Computed values

[optB88-vdW] W₃Mo in Immm: volume = 16.0 Å3/atom
[GGA-PBEsol] NiCoGeSi₃ in R3m (remark: without LO-TO splitting): highest phonon wavenumber at q = 0 (without LO–TO splitting) = 374 cm-1
[LDA] Sn₂BaS₃ in I4/mmm: volume = 26.1 Å3/atom; vs experimental value: Sn2BaS3 (P21/m): volume 26.70 Å³/atom (diffraction)
[PBE0-1/3] GeClBr in Pnma: theoretical smallest valence-to-conduction band gap at the same k-point = 4.874 eV
[r²SCAN] VCo₂Si₃ in P-4m2: lattice constant a = 3.755 angstrom, c-axis length = 5.477 angstrom, density ρ = 5.441 g/cm³, mean NN distance = 2.319 angstrom, Co–neighbour distance averaged over the 8 closest atoms = 2.324 angstrom
[SevenNet-0 (machine-learned potential)] CaTeF₆ in Fm-3m: lowest q = 0 optical phonon frequency ν_opt (minus sign if imaginary) = -66.14 cm-1
[GGA-PBEsol] Ge₅C in P2₁: average of the 4 shortest interatomic distances from the C site = 2.041 angstrom
[r²SCAN] GaAlAg₂S₄ in I-4 (remark: without LO-TO splitting): highest phonon wavenumber at q = 0 (without LO–TO splitting) = 433 cm-1
[GGA-PBEsol] AgZn2BO4 in I-42m: elastic modulus C13 = 141.0 GPa, elastic modulus C33 = 164.4 GPa, elastic modulus C44 = 52.95 GPa, Hill-averaged Poisson ratio = 0.376, polycrystalline longitudinal sound velocity = 5.954 km/s, polycrystalline transverse sound velocity = 2.658 km/s
[r²SCAN] D1a Ni₄W: N(E) within ~0.2 eV of EF = 0.875 states/eV per atom, intraband plasma frequency ωp (isotropic average) = 3.286 eV, intraband plasma energy for polarisation parallel to the basal plane = 2.877 eV, intraband plasma frequency ωp (E ∥ c) = 3.981 eV, ρ × λ (directional average) = 12.14 10⁻¹⁶ Ω m², resistivity–mean free path product in the basal plane = 15.16 10⁻¹⁶ Ω m²
[GGA-PBEsol] AuCoP in P4/nmm: lowest q = 0 optical phonon frequency ν_opt (minus sign if imaginary) = 40.72 cm-1
[r²SCAN] SnZn₂GeN₄ in I-4, -0.5% strain applied along the [001] axis: lattice constant a = 4.655 angstrom, c-axis length = 9.120 angstrom, density ρ = 6.353 g/cm³, mean NN distance = 1.938 angstrom, minimum first-shell coordination distance d_min of Zn = 2.034 angstrom, longest Zn bond length in the first coordination shell = 2.058 angstrom
[GGA-PBEsol] GaAlP2 in P-4m2, +6.75% shear strain between [100] and [001]: total energy per atom referenced to zero strain = 18.09 meV per atom, shear stress component = 4.229 GPa
[HSE] Ga₄HgP₄Te in R3m: volume = 22.7 Å3/atom
[GGA-PBEsol] SiGe in Fmmm, at 1 GPa (remark: without LO-TO splitting): highest phonon wavenumber at q = 0 (without LO–TO splitting) = 491 cm-1; vs experimental value: Si0.5Ge0.5 (diamond-type random alloy, Fd-3m): highest zone-centre phonon 490 cm⁻¹ (film, 300 K, Raman scattering)
[GGA-PBEsol] Li2Ta3Nb3O16 in C2: heat of formation = -2.76 eV atom⁻¹
[r²SCAN] Sn₃V₄Zr₄Ge in I4mm: volume = 18.9 Å3/atom
[r²SCAN] Zn₄SSe₃ in P3m1 (remark: without LO-TO splitting): highest phonon wavenumber at q = 0 (without LO–TO splitting) = 316 cm-1
[GGA-PBEsol] SrZrO2Te in P4mm: volume = 21.0 Å3/atom
[GGA-PBEsol] Al₃Zn in I4/mmm: lattice constant a = 3.959 angstrom, c-axis length = 8.067 angstrom, density ρ = 3.844 g/cm³, mean NN distance = 2.799 angstrom
[GGA-PBEsol] Zn₂BeMgO₄ in I-42m (remark: without LO-TO splitting): highest phonon wavenumber at q = 0 (without LO–TO splitting) = 655 cm-1
[SevenNet-0 (machine-learned potential)] Al₃CuIrMo in P2/m: Voigt–Reuss–Hill shear modulus = 44.09 GPa, polycrystalline Young's modulus (Hill) = 118.7 GPa, Hill-averaged Poisson ratio = 0.346, polycrystalline longitudinal sound velocity = 5.160 km/s, polycrystalline transverse sound velocity = 2.505 km/s, elastic-constant Debye temperature TD = 325.7 K
[HSE] In₅PSb₄ in R3m, (0001) in-plane biaxial strain of +3%, no out-of-plane cell relaxation: N(E) within ~0.2 eV of EF = 0.034 states/eV per atom, total energy per atom referenced to zero strain = 19.64 meV per atom, half-trace of the in-plane stress tensor (compression negative) = 2.956 GPa
[HSE] CoC2N2S2 in C2/m: total magnetic moment per atom = 0.43 μB/atom
[HSE03] Mo₅Ti in Cmmm (remark: without LO-TO splitting): highest phonon wavenumber at q = 0 (without LO–TO splitting) = 298 cm-1
[r²SCAN] Cd₂MgS₃ in P-3m1: lattice constant a = 3.800 angstrom, c-axis length = 9.323 angstrom, density ρ = 4.917 g/cm³, mean NN distance = 2.673 angstrom
[r2SCAN+rVV10] Nb6W in C2/m: volume = 17.5 Å3/atom
[HSE] Nb₂Ta₂AsSb₃ in Pmm2: theoretical E_gap = 0.00 eV
[r²SCAN] ZrTa₂Ge₆ in C222: density ρ = 9.872 g/cm³, mean NN distance = 2.680 angstrom, lattice constant a = 5.037 angstrom, unit-cell edge length b = 8.668 angstrom, c-axis length = 6.849 angstrom, average of the 10 shortest interatomic distances from the Zr site = 2.836 angstrom
[HSE] HgCu₂SiSe₄ in I-42m, -1.5% equibiaxial strain in (001): theoretical E_gap = 1.12 eV
[rVV10] W₂ZrO₈ in P-3m1 (remark: doubtful: it relaxed to a cell whose proportions differ from the given one's by over 8%): elastic modulus C11 = 85.62 GPa, elastic modulus C12 = 105.3 GPa, elastic modulus C13 = 25.85 GPa, elastic modulus C33 = 12.14 GPa, maximum zone-centre vibrational frequency of the computational cell = 1002 cm-1
[GGA-PBEsol] Al₂GaInN₄ in P-42m, +2% equibiaxial strain in (001): volume = 12.0 Å3/atom